Calculated properties

AlN by r2SCAN, harmonic -> min ω_opt(Γ) (r2SCAN, < 0 if imaginary) 250 cm^-1, highest zone-centre mode frequency from r²SCAN, neglecting LO–TO splitting 740 cm^-1, r2SCAN frequency of the softest cell-doubling mode (imaginary shown as negative) 181 cm^-1, r²SCAN minimum phonon frequency (negative if imaginary, otherwise set to 0) 0 cm^-1, highest phonon frequency calculated with r2SCAN 924 cm^-1, average phonon frequency ⟨ω⟩ calculated with r2SCAN 532 cm^-1; vs lab value: AlN (F-43m): highest zone-centre phonon = 646 cm⁻¹ (film, infrared spectroscopic ellipsometry)